r²SCAN gives In5C3N in P6_3mc, No. 186 (-1.5% (10-10) biaxial strain) a c of 24.96 Å, a D_calc of 6.995 g/cm³, a mean distance to the closest neighbouring atom of 2.185 Å, a shortest In–X distance (X in the first shell) of 2.124 Å, a longest center-to-vertex distance in the In coordination polyhedron of 2.530 Å and an ε_zz (z normal to the (10-10) plane) of 1.245 %.

PBEsol gives intermetallic Sc2Ti2Ir3 in R-3m, No. 166 (+3% axial strain in the [1-100] direction) a c of 21.72 Å, a D_calc of 10.47 g/cm³, a mean distance to the closest neighbouring atom of 2.654 Å, a shortest Ir–X distance (X in the first shell) of 2.592 Å, a longest center-to-vertex distance in the Ir coordination polyhedron of 3.052 Å and an average strain perpendicular to the loading direction of -0.999 %.

PBEsol gives BaSr2Ti3O9 in P4/mmm (+2% biaxial strain in the (100) plane) a c of 12.00 Å, a D_calc of 5.358 g/cm³, a mean distance to the closest neighbouring atom of 2.126 Å, a shortest Ba–X distance (X in the first shell) of 2.785 Å, a longest center-to-vertex distance in the Ba coordination polyhedron of 2.873 Å and an ε_zz (z normal to the (100) plane) of -1.187 %.

r²SCAN+rVV10 gives HfSSe in P6_3mc, No. 186 (+0.75% axial strain in the [1-100] direction) a c of 12.20 Å, a D_calc of 6.653 g/cm³, a mean distance to the closest neighbouring atom of 2.581 Å, a shortest Se–X distance (X in the first shell) of 2.666 Å, a longest center-to-vertex distance in the Se coordination polyhedron of 2.674 Å and an average strain perpendicular to the loading direction of -0.146 %.

Measurements on unstrained Pd3In (I4/mmm) find a = 4.1, c = 7.476 Å. r²SCAN predicts that TiAl3-type Pd3In (-3% axial strain in the [100] direction) has a c of 7.701 Å, a D_calc of 11.28 g/cm³, a mean distance to the closest neighbouring atom of 2.773 Å, a shortest Pd–X distance (X in the first shell) of 2.770 Å, a longest center-to-vertex distance in the Pd coordination polyhedron of 2.882 Å and an average strain perpendicular to the loading direction of 1.271 %.

HSE06+D3 gives As2O3 in R3m (remark: doubtful: two programs disagree under rVV10) a c of 11.39 Å.

r²SCAN gives manganese palladium nitride (MnPdN2) in I-42d, No. 122 (-1.2% axial strain in the [100] direction) a c of 8.491 Å, a D_calc of 7.088 g/cm³, a mean distance to the closest neighbouring atom of 1.852 Å, a shortest N–X distance (X in the first shell) of 1.766 Å, a longest center-to-vertex distance in the N coordination polyhedron of 1.779 Å and an average strain perpendicular to the loading direction of 0.593 %.

PBEsol predicts that AuNi2IO6 in R3, No. 146 (remark: doubtful: the cells may be in different spin or electronic states, so their differences needn't come from the stated change) has a c of 13.61 Å.

In the lab, unstrained NaTbSe2 (NaFeO2 type, R-3m) shows a = 4.142, c = 20.8 Å. PBEsol predicts that sodium terbium selenide (NaTbSe2) in R-3m, No. 166 (+3% (11-20) biaxial strain) has a c of 21.25 Å, a D_calc of 5.362 g/cm³, a mean distance to the closest neighbouring atom of 2.911 Å, a shortest Se–X distance (X in the first shell) of 2.862 Å, a longest center-to-vertex distance in the Se coordination polyhedron of 3.142 Å and an ε_zz (z normal to the (11-20) plane) of -1.484 %.

As measured, unstrained ZnP2 (phase not stated) has a density of 3.51 g/cm³. r²SCAN gives zinc phosphide (ZnP2) in R3m, No. 160 (-1% (11-20) biaxial strain) a c of 14.77 Å, a D_calc of 4.491 g/cm³, a mean distance to the closest neighbouring atom of 2.408 Å, a shortest Zn–X distance (X in the first shell) of 2.580 Å, a longest center-to-vertex distance in the Zn coordination polyhedron of 2.677 Å and an ε_zz (z normal to the (11-20) plane) of 0.867 %.

r²SCAN gives chromium cobalt palladium nitride (CrCo2PdN) in P4/mmm, No. 123 (+2.4% axial strain in the [001] direction) (remark: doubtful: two programs disagree under PBEsol) a c of 4.029 Å, a shortest Cr–X distance (X in the first shell) of 2.015 Å and a longest center-to-vertex distance in the Cr coordination polyhedron of 2.015 Å.

r²SCAN gives PdPtSi2 in P4mm (+0.5% uniaxial strain along [100]) a c of 4.946 Å, a D_calc of 10.32 g/cm³, a mean distance to the closest neighbouring atom of 2.431 Å, a shortest Si–X distance (X in the first shell) of 2.426 Å, a longest center-to-vertex distance in the Si coordination polyhedron of 2.548 Å and an average strain perpendicular to the loading direction of -0.178 %.

HSE06 gives sodium indium hafnium fluoride (NaInHfF6) in P312, No. 149 (+2% (10-10) biaxial strain) a c of 5.854 Å, a D_calc of 4.059 g/cm³, a mean distance to the closest neighbouring atom of 2.124 Å, a shortest In–X distance (X in the first shell) of 2.820 Å, a longest center-to-vertex distance in the In coordination polyhedron of 2.910 Å and an ε_zz (z normal to the (10-10) plane) of -1.818 %.

r²SCAN predicts that Cu5InF8 in R-3m (remark: doubtful) has a c of 17.72 Å.

PBEsol gives ordered Cs0.5Rb0.5Br0.5I0.5 in P4/mmm, No. 123 (-3% axial strain in the [100] direction) a c of 7.206 Å, a D_calc of 3.668 g/cm³, a mean distance to the closest neighbouring atom of 3.603 Å, a shortest Cs–X distance (X in the first shell) of 3.603 Å, a longest center-to-vertex distance in the Cs coordination polyhedron of 3.657 Å and an average strain perpendicular to the loading direction of 1.094 %.

Experimentally, Mg3BN3 (tetragonal, high-pressure phase) has a density of 2.8 g/cm³ (calculated from lattice parameters). HSE06 gives Mg3BN3 in P4/mmm, No. 123 (+0.75% (100) biaxial strain) a c of 7.918 Å, a D_calc of 2.771 g/cm³, a mean distance to the closest neighbouring atom of 1.755 Å, a shortest Mg–X distance (X in the first shell) of 2.028 Å, a longest center-to-vertex distance in the Mg coordination polyhedron of 2.260 Å and an ε_zz (z normal to the (100) plane) of -0.173 %.

r²SCAN gives BaRh2Sn in P63/mmc (-2% biaxial strain in the (10-10) plane) a c of 10.97 Å, a D_calc of 7.791 g/cm³, a mean distance to the closest neighbouring atom of 2.762 Å, a shortest Ba–X distance (X in the first shell) of 3.133 Å, a longest center-to-vertex distance in the Ba coordination polyhedron of 3.133 Å and an ε_zz (z normal to the (10-10) plane) of 1.270 %.

r²SCAN gives intermetallic Au9InSn2 in P-6m2, No. 187 (+3% (0001) biaxial strain) (remark: doubtful: two programs disagree under PBEsol) a c of 21.38 Å.

r²SCAN predicts that Pd4In3 in R-3 (+2.25% uniaxial strain along [1-100]) has a c of 5.609 Å, a D_calc of 10.65 g/cm³, a mean distance to the closest neighbouring atom of 2.741 Å, a shortest Pd–X distance (X in the first shell) of 2.717 Å, a longest center-to-vertex distance in the Pd coordination polyhedron of 3.808 Å and an average strain perpendicular to the loading direction of -0.943 %.

In the lab, unstrained CoIn3 (P42/mnm) shows a = 6.834, c = 7.092 Å (diffraction). r²SCAN gives intermetallic CoIn3 in P4_2/mnm, No. 136 (-0.8% (100) biaxial strain) a c of 7.022 Å, a D_calc of 8.241 g/cm³, a mean distance to the closest neighbouring atom of 2.588 Å, a shortest In–X distance (X in the first shell) of 2.575 Å, a longest center-to-vertex distance in the In coordination polyhedron of 2.708 Å and an ε_zz (z normal to the (100) plane) of 0.594 %.

Experimentally, unstrained Cu2HgSnTe4 (stannite, I-42m) has a = 6.191, c = 12.263 Å (300 K). Experimentally, unstrained Cu2HgSnTe4 (tetragonal, I-42m) has a density of 6.81 g/cm³ (calculated from lattice parameters, X-ray diffraction). r²SCAN predicts that Cu2HgSnTe4 in I-42m (-1.5% biaxial strain in the (100) plane) has a c of 12.18 Å, a D_calc of 6.637 g/cm³, a mean distance to the closest neighbouring atom of 2.633 Å, a shortest Cu–X distance (X in the first shell) of 2.571 Å, a longest center-to-vertex distance in the Cu coordination polyhedron of 2.575 Å and an ε_zz (z normal to the (100) plane) of 1.823 %.

As measured, unstrained CaSiF6 (R-3) has a = 5.35, c = 13.583 Å (laboratory powder X-ray diffraction). HSE06 gives CaSiF6 in R-3, No. 148 (-1% axial strain in the [0001] direction) a c of 13.55 Å, a mean distance to the closest neighbouring atom of 1.763 Å, a shortest F–X distance (X in the first shell) of 1.692 Å and a longest center-to-vertex distance in the F coordination polyhedron of 1.692 Å.

PBEsol predicts that Co7Pd in P-6m2 (+1% biaxial strain in the (10-10) plane) has a c of 4.077 Å, a D_calc of 9.632 g/cm³, a mean distance to the closest neighbouring atom of 2.466 Å, a shortest Co–X distance (X in the first shell) of 2.422 Å, a longest center-to-vertex distance in the Co coordination polyhedron of 2.640 Å and an ε_zz (z normal to the (10-10) plane) of -0.788 %.

r²SCAN gives MnFe6Ge in P-6m2 (+1.2% uniaxial strain along [11-20]) a c of 4.279 Å, a D_calc of 7.873 g/cm³, a mean distance to the closest neighbouring atom of 2.495 Å, a shortest Mn–X distance (X in the first shell) of 2.502 Å, a longest center-to-vertex distance in the Mn coordination polyhedron of 2.947 Å and an average strain perpendicular to the loading direction of -2.562 %.

In experiments on unstrained Ru2Ge3 (orthorhombic Ru2Ge3 type, Pbcn), the density is 9.23 g/cm³ (X-ray density). HSE06 gives ruthenium germanide (Ru2Ge3) in R-3c, No. 167 (+1% (10-10) biaxial strain) a c of 18.97 Å, a D_calc of 8.257 g/cm³, a mean distance to the closest neighbouring atom of 2.405 Å, a shortest Ge–X distance (X in the first shell) of 2.403 Å, a longest center-to-vertex distance in the Ge coordination polyhedron of 2.517 Å and an ε_zz (z normal to the (10-10) plane) of -0.965 %.

r²SCAN predicts that AgAuCdSiS4 in I-4 (remark: doubtful) has a c of 11.36 Å.

r²SCAN gives ordered In0.6Ga0.4As0.6Sb0.4 in I-4m2, No. 119 (-2.4% axial strain in the [100] direction) a c of 31.01 Å, a D_calc of 5.582 g/cm³, a mean distance to the closest neighbouring atom of 2.600 Å, a shortest Ga–X distance (X in the first shell) of 2.516 Å and a longest center-to-vertex distance in the Ga coordination polyhedron of 2.640 Å.

Measurements on unstrained MoSi2 (β, CrSi2 type, P6222) find a = 4.596, c = 6.55 Å and a density of 6.32 g/cm³. HSE06 predicts that β-MoSi2 (-0.8% (10-10) biaxial strain) has a c of 6.496 Å, a D_calc of 6.473 g/cm³, a mean distance to the closest neighbouring atom of 2.526 Å, a shortest Mo–X distance (X in the first shell) of 2.539 Å, a longest center-to-vertex distance in the Mo coordination polyhedron of 2.676 Å and an ε_zz (z normal to the (10-10) plane) of 0.388 %.

r²SCAN predicts that intermetallic Ag2Cu5 in I4/mmm, No. 139 (input symmetry Immm) (remark: doubtful) has a c of 23.46 Å.

r²SCAN predicts that ordered Hf0.75Zr0.25Sb0.5As0.5 in P-3m1, No. 164 (-1.5% (10-10) biaxial strain) has a c of 25.98 Å, a D_calc of 9.855 g/cm³, a mean distance to the closest neighbouring atom of 2.711 Å, a shortest Sb–X distance (X in the first shell) of 2.907 Å, a longest center-to-vertex distance in the Sb coordination polyhedron of 2.951 Å and an ε_zz (z normal to the (10-10) plane) of 1.601 %.

HSE06 gives ordered Hg0.4Cd0.6Te in R3m, No. 160 (+2% (11-20) biaxial strain) a c of 57.93 Å, a D_calc of 6.318 g/cm³, a mean distance to the closest neighbouring atom of 2.856 Å, a shortest Cd–X distance (X in the first shell) of 2.854 Å, a longest center-to-vertex distance in the Cd coordination polyhedron of 2.881 Å and an ε_zz (z normal to the (11-20) plane) of -1.617 %.

PBEsol gives intermetallic Co5In2Ni in R3m, No. 160 (+1% (10-10) biaxial strain) a c of 48.97 Å, a D_calc of 9.156 g/cm³, a mean distance to the closest neighbouring atom of 2.492 Å, a shortest Co–X distance (X in the first shell) of 2.402 Å, a longest center-to-vertex distance in the Co coordination polyhedron of 2.764 Å and an ε_zz (z normal to the (10-10) plane) of -1.139 %.